We ran HISS on C$_{30}$H$_{10}$F$_6$N$_2$O$_4$S$_2$ (P2$_1$/c, no. 14) (at 4 GPa) and found that its computed band gap is 1.4 eV. When C4H11NO2Te (Pmn21) is calculated with HSE06+D3(BJ), the computed band gap is 4.1 eV. We ran PBEsol on C40 NbSi2 (P6222) (-1.5% biaxial strain in the (10-10) plane) and found that its computed band gap is 0.0 eV. In the lab, unstrained NbSi2 (P6222) shows a band gap of 0 eV (a metal, no gap). We ran HSE06 on gallium(II) bromide (P$\bar{3}$m1, no. 164) and found that its computed band gap is 0.0 eV. When MnAl2Ge (Cmcm) (no spin) is calculated with PBEsol+SOC, the computed band gap is 0.0 eV. We ran ωB97X on Cs$_2$AgAuCl$_5$F (Fmm2, no. 42) and found that its computed band gap is 6.6 eV. When Zn4SeTe2S (Cm) (-0.8% uniaxial strain along [001]) is calculated with DSH, the computed band gap is 2.1 eV. When C$_6$F$_8$O$_4$ (P$\bar{1}$, no. 2) (ε = +3% along [100], all other strain components zero) is calculated with B3PW91, the computed band gap is 4.8 eV.